Calculations on the (10-11) face of Bi1 O3 Y1 [R-3, No. 148] (9.8 Å slab) with r2SCAN meta-GGA yield a calculated minimum direct energy gap of 3.035 eV. As measured, Bi1 O3 Y1 (defective fluorite-type cubic, Fm-3m) has a smallest direct gap of 3.6 eV (film, spectroscopic ellipsometry and optical transmission).